Compound  Space group  Case  Functional  Remark  Result  measured
LaAgIn5  P4/mmm  -  r²SCAN  -  volume 25.9 Å³/atom  -
tetragonal P2 Pb1 Pd7  I4/mmm  biaxially strained by +2.4% in the (001) plane  r²SCAN  -  E<sub>strain</sub> 14.71 meV atom⁻¹; mean in-plane stress (negative in compression) 5.765 GPa  -
monoclinic Ag2 Ir1 Mn3  Pm  -  GGA-PBEsol  -  volume 14.5 Å³/atom  -
tetragonal Cu2 Ge1 Nd1 P1  I4mm  -  r²SCAN  -  volume 16.7 Å³/atom  -
CuAgAl2Te4  P1  +3% biaxial strain in the (001) plane, other dimensions held  HSE06  -  calculated smallest valence-to-conduction band gap at the same k-point 0.730 eV; E<sub>strain</sub> 15.71 meV atom⁻¹; mean in-plane stress (negative in compression) 2.802 GPa  -
tetragonal Ir4 P3 Sr1  P4/mmm  -  rSCAN  doubtful: it includes the strain energy of another functional's geometry  E<sub>f</sub> -0.75 eV per atom  -
A15 V3Ge  Pm-3n  +0.5% uniaxial strain along [110]  HSE06  doubtful: the cells may differ in a second way, such as a distortion that only some of them made, so their differences needn't come from the stated change  N(E) within ~0.2 eV of E<sub>F</sub> 0.813 states/eV per atom; E<sub>strain</sub> -1.364 meV atom⁻¹; axial stress under uniaxial loading (tensile positive) 0.362 GPa  -
monoclinic Br1 I2  C2  [100] axis strained uniaxially by -1%  HSE06+D3  doubtful: it relaxed to a cell whose proportions differ from the given one's by over 8%  volume 45.3 Å³/atom  -
rhombohedral O12 Sc6 W1  R-3  biaxially strained by -1.2% in the (0001) plane  GGA-PBEsol  -  volume 11.1 Å³/atom  unstrained O12 Sc6 W1 (R-3): volume = 11.66 Å³/atom (diffraction)
MnS  P42/mnm  -  mTASK  -  net magnetization 0.00 Bohr magnetons per atom  -
rhombohedral Ni6 Se1  R-3m  -  LDA  doubtful: it includes the strain energy of another functional's geometry  E<sub>f</sub> 0.12 eV per atom  -
hexagonal Ca1 Cu6 Gd1 La1  P6/mmm  -  GGA-PBEsol  -  E<sub>f</sub> -0.13 eV per atom  -